{"compound": "AsCu3Te4", "space_group": "P-43m, No. 215", "system": "(111) slab, slab: large", "method": "the study of adsorption in HSE06 (starting from r²SCAN's structures)", "adsorption energy of H by HSE06 [eV]": -0.18, "adsorption energy of CO by HSE06 [eV]": -0.63, "adsorption energy of H less that of CO by HSE06 [eV]": 0.45}
{"compound": "Ba4HfO12Ti3", "space_group": "I4mm, No. 107", "system": "(310) slab", "method": "r²SCAN+rVV10", "surface energy [J/m2]": 1.43}
{"compound": "Cu2GaInTe4", "space_group": "I-4, No. 82", "method": "DFT-HSE06", "computed band gap [eV]": 1.21, "expt.": "Cu2GaInTe4 (alloy, I-42d): band gap = 1.27 eV (film, optical absorption)"}
{"compound": "NiV", "space_group": "P4/mmm, No. 123", "method": "DFT-r2SCAN", "volume [Å³/atom]": 11.6}